First-principles data

Ag2CuPS4 in I-4 | r2SCAN+D3(BJ) | harmonic mean of the directional hole effective masses: 0.872 m₀
KBaTi2O6 in Fm-3m | GAM (remark: doubtful) | speed of sound (longitudinal, polycrystalline): 7.460 km s⁻¹ | polycrystalline transverse sound velocity: 4.317 km s⁻¹ | elastic Debye temperature θ_D: 607.3 K
FeGa in Pm-3m | GGA-PBEsol | magnetic moment per atom: 0.34 μ_B/atom
Sc2InAl3N6 in P3m1 | PET-MAD-S 1.6 (machine-learned potential) | bulk modulus B_0: 226 GPa
SnSi3 in Pmmn | AM05 | theoretical smallest valence-to-conduction band gap at the same k-point: 0.368 eV
Ga2Se2Te in R-3m, constrained to the Sb2Se2Te lattice | r2SCAN+rVV10 | average nearest-neighbour interatomic distance: 2.712 Å | average Ga-site bond length (6 nearest neighbors): 2.846 Å
Hf2CSb in R-3m, on the lattice of Ti2CSb | HSE06 | near-Fermi-level density of states (DOS, window half-width ≈ 0.2 eV): 0.403 states/eV per atom | mean Fermi velocity ⟨v_F⟩: 6.420 10⁵ m/s
V2MoRe in F-43m | r²SCAN (remark: without LO-TO splitting) | highest-frequency Γ mode without LO–TO splitting: 308 cm-1
LaTeI in P4/nmm | r²SCAN | minimum optical phonon frequency ω_min at the Γ point (imaginary modes negative): 44.01 cm-1
MgCdSi2P4 in I-4 | HSE06 | V/N: 21.0 Å3/atom
CdZn5S6 in Pmm2 | GGA-PBEsol | minimum optical phonon frequency ω_min at the Γ point (imaginary modes negative): 48.45 cm-1 | average lattice thermal conductivity at 300 K: 15.16 W/m·K | κ_l,avg (300 K, no isotope scattering): 16.20 W/m·K
Ba2ScO3Cl in P4/nmm | GGA-PBEsol (remark: without LO-TO splitting) | highest-frequency Γ mode without LO–TO splitting: 613 cm-1
trigonal BaSi2 in P-3m1, +2.4% uniaxial strain along [0001] | r²SCAN | V/N: 26.0 Å3/atom [expt.: unstrained BaSi2 (P-3m1): volume 25.20 Å³/atom (diffraction)]
Hf2WB2 in P4/mbm, on the lattice of Ta2WB2 | GGA-PBEsol | electron-phonon resistivity at 300 K: 11.0 μΩ-cm
Mg4SeTe3 in R3m, -0.8% biaxial strain in the (0001) plane | r²SCAN | V/N: 31.5 Å3/atom
Au2In2SnSb in R3m | r²SCAN | V/N: 24.8 Å3/atom
Mg2Zn3SSe4 in Cm | MACE-MPA-0 (machine-learned potential) | heat of formation: -0.95 eV/atom
ZrNi2Si2 in I4/mmm, at p = 10 GPa | HSE06 | theoretical band gap: 0.00 eV
wolframite-type ScTaO4 in P2/c, -3% uniaxial strain along [010] | HSE12s+SOC | V/N: 11.3 Å3/atom
GaAl7As8 in P3m1 | LDA | theoretical smallest valence-to-conduction band gap at the same k-point: 1.122 eV
Y2LaCu in P4mm | GGA-PBEsol | elastic Debye temperature θ_D: 212.8 K
SrCaMgN6C6O6 in R3 | GGA-PBEsol | mean electronic dielectric constant ε_∞: 3.511 | polarization-averaged long-wavelength refractive index: 1.874 | birefringence (n_e − n_o): -0.331
W2TaNbC4 in Pmmm | HSE06 | near-Fermi-level density of states (DOS, window half-width ≈ 0.2 eV): 0.334 states/eV per atom
GaNbO4 in I-4 | MACE-MPA-0+D3(BJ) (machine-learned potential) | bulk modulus B_0: 11 GPa